r²SCAN linear response, Monte Carlo run on D019 Fe₃Ga [P6₃/mmc], transition: Curie finished: Curie temperature from linear response = 1190 K [measured: Fe3Ga (Fm-3m): Curie temperature 720 K]
r²SCAN linear response, Monte Carlo run on TaMnCo₂Sb₂ [I4̄2d], transition: Curie finished: Curie temperature from linear response = 512 K